| Crystal | Symmetry | System | experimental value | Theory | Remark | Result |
|---|---|---|---|---|---|---|
| URb₂Te₄ | I4/mmm | - | - | r²SCAN+rVV10 | - | sizes of spin moments (with spin-orbit coupling, U) 1.16 μB; sizes of spin moments (with spin-orbit coupling, Te) 0.18 μB |
| Cs3Tl3HgBr8 | R-3m | - | - | r²SCAN+rVV10 | - | mean Bader charge (Cs) 0.84 e; mean Bader charge (Tl) 0.68 e; mean Bader charge (Hg) 0.80 e; mean Bader charge (Br) -0.67 e |
| ZnAu2F8 | P4/mcc | - | - | r²SCAN | - | electron mass (in the ab plane) 2.2 m_e; electron mass (along c) 0.82 m_e |
| Al₂SeS₂ | I4₁md | - | - | r²SCAN+rVV10 | - | shear modulus 23.2 GPa; Young's modulus 56.7 GPa; Poisson ratio 0.22; density 2.72 g/cm³; hydrostatic bulk modulus 33.4 GPa; universal anisotropy index 0.57 |
| MnIBr₂ | Cm | - | - | r²SCAN+U+rVV10 | - | electrons per atom (filled shells, Mn 3d) 5.2; band centre from the Fermi level (filled shells, Mn 3d) -3.92 eV; electrons per atom (filled shells, I 5p) 5.2; band centre from the Fermi level (filled shells, I 5p) -2.00 eV; electrons per atom (filled shells, Br 4p) 5.5; band centre from the Fermi level (filled shells, Br 4p) -2.18 eV |
| CrNiF₆ | R3̄ | - | - | r²SCAN+U shifted to the HSE06 gap | - | refractive index at 589 nm (across c) 1.81; refractive index at 589 nm (along c) 1.83 |
| Ag2HgGeTe4 | I-42m | - | - | r²SCAN+rVV10 | - | mean Bader basin volume (Ag) 25.0 Å³; mean Bader basin volume (Hg) 30.0 Å³; mean Bader basin volume (Ge) 21.1 Å³; mean Bader basin volume (Te) 38.0 Å³ |
| InZnAg₂S₄ | I4̄ | - | - | r²SCAN | - | nearest neighbours (Zn–S) 2.33 Å; nearest neighbours (In–S) 2.48 Å; nearest neighbours (Ag–S) 2.51 Å |
| AlCa₂Ba | P4mm | - | - | r²SCAN | - | unscreened plasma energy of free electrons 2.69 eV; least unscreened plasma energy over polarisations 2.18 eV; lowest plasmon 8.74 eV; plasmonic quality −ε1/ε2 at 633 nm 1.1; sunlight absorbed by an opaque piece 36 %; daylight through a 10 nm film 53 % |
| MgCuCsS₂ | Cmme | - | - | r²SCAN+rVV10 | - | formation energy -1.2 eV per atom |
| Zn₅Ag₅Ba₂ | Amm2 | - | - | r²SCAN | - | elastic constant (C44) 13.9 GPa; elastic constant (C55) 24.2 GPa; elastic constant (C66) 22.5 GPa |
| Zr4Ru7As6 | Im-3m | - | - | r²SCAN | - | mean Bader basin volume (Zr) 13.0 Å³; mean Bader basin volume (Ru) 16.3 Å³; mean Bader basin volume (As) 17.2 Å³ |
| Pd₃BaSi₂ | C2/m | - | - | r²SCAN | - | unscreened plasma energy of free electrons 3.42 eV; least unscreened plasma energy over polarisations 2.48 eV; lowest plasmon 12.30 eV; plasmonic quality −ε1/ε2 at 633 nm 0.63; sunlight absorbed by an opaque piece 38 %; daylight through a 10 nm film 40 % |
| La4Ti3O12 | P-1 | - | La4Ti3O12 (R-3): volume = 12.33 Å³/atom (diffraction) | r²SCAN | - | volume 14 Å³ per atom |
| YHg3 | P63/mmc | - | - | r²SCAN | - | electrons per atom (filled shells, Y 4d) 2.7; band centre from the Fermi level (filled shells, Y 4d) -2.36 eV; electrons per atom (filled shells, Hg 5d) 9.9; band centre from the Fermi level (filled shells, Hg 5d) -7.71 eV |
| SnCa₂S₃ | P3̄m1 | - | - | r²SCAN shifted to the HSE06 gap | - | refractive index at 589 nm (across c) 2.80; refractive index at 589 nm (along c) 2.85 |
| Zr4O5N2 | I4cm | - | - | r²SCAN + spin-orbit coupling | - | valence spin splitting 0.00 meV; conduction spin splitting 0.00 meV |
| CuSrP₂O₇ | P2₁/c | - | volume = 12.35 Å³/atom (293 K, diffraction) | r²SCAN+U | - | volume 12 Å³ per atom |
| Mg14GaSn | P4/mmm | - | - | r²SCAN | - | volume 22 Å³ per atom |
| CoMg₄Y₉ | P6₃/mmc | - | - | r²SCAN | - | shear modulus 25.5 GPa; Young's modulus 64.3 GPa; Poisson ratio 0.26; density 4.00 g/cm³; hydrostatic bulk modulus 45.0 GPa; universal anisotropy index 0.07 |
| GaSb₃P₆O₂₄ | R3 | - | - | HSE | - | calculated least direct gap 4.94 eV; calculated band gap with spin-orbit coupling 4.90 eV; calculated least direct gap with spin-orbit coupling 4.94 eV |
| BaCsAsS₄ | Pnma | - | - | r²SCAN+rVV10 | - | electrons per atom (filled shells, Cs 5p) 6.0; band centre from the valence band top (filled shells, Cs 5p) -7.48 eV; electrons per atom (filled shells, Ba 5p) 6.0; band centre from the valence band top (filled shells, Ba 5p) -11.94 eV; electrons per atom (filled shells, As 4s) 1.4; band centre from the valence band top (filled shells, As 4s) -12.98 eV |
| CrLa₂CaO₆ | P1̄ | - | - | r²SCAN+U | - | magnetic moment 0.0 μB per atom |
| ZnPt₉Mg₂ | P4/mmm | - | - | r²SCAN | - | plasma frequency 5.76 eV; rms Fermi velocity 4.49 ×10⁵ m/s; resistivity times mean free path 7.56 ×10⁻¹⁶ Ω m²; lowest plasma frequency 5.28 eV; highest plasma frequency 5.99 eV; resistivity times mean free path along best axis 7.08 ×10⁻¹⁶ Ω m² |
| Al₂PdIr₂CrTi₂ | P4̄m2 | Ir-193 Moessbauer spectrometry | - | r²SCAN | - | mean isomer shift against Ir metal 0.87 mm/s |
| CuLiP₂O₆ | C2/c | - | - | r²SCAN shifted to the HSE06 gap | - | refractive index at 589 nm (nearly perpendicular to the ab plane) 1.63; refractive index at 589 nm (along b) 1.66; refractive index at 589 nm (at 10° from a) 1.66 |
| Fe₂HoGe₂ | I4/mmm | - | - | r²SCAN | - | formation energy -0.5 eV per atom |
| CuLa₅S₈ | I4̄ | - | - | r²SCAN shifted to the HSE06 gap | - | refractive index at long wavelengths 2.60; electronic permittivity 6.78; refractive index at 589 nm 2.79; birefringence at long wavelengths 0.032; birefringence at 589 nm 0.061; onset of direct absorption at 1 per μm 2.58 eV |
| In₃Mo₄Sc₂C₃ | C2/c | - | - | r²SCAN | - | field gradient Vzz (Sc) -0.84 ×10²¹ V/m²; field gradient's asymmetry (Sc) 0.86; quadrupole coupling size (Sc) 4.48 MHz; highest NQR line (Sc) 0.884 MHz |
| Ir₂ZnS₄ | Fd3̄m | - | - | r²SCAN | - | mean Bader charge (Zn) 0.92 e; mean Bader charge (Ir) 0.63 e; mean Bader charge (S) -0.55 e |
| Zr4PtGa3 | Pmm2 | - | - | r²SCAN | metallic, and in good metals electrons carry most of the heat | bulk over shear modulus 2.10; longitudinal sound speed 5.14 km/s; transverse sound speed 2.77 km/s; mean sound speed 3.10 km/s; Debye temperature 343 K; minimum lattice thermal conductivity 0.83 W/(m K) |
| Ca3Zn4Si4 | Immm | - | - | r²SCAN | - | permittivity at 633 nm (ε1) 19; permittivity at 633 nm (ε2) 25 |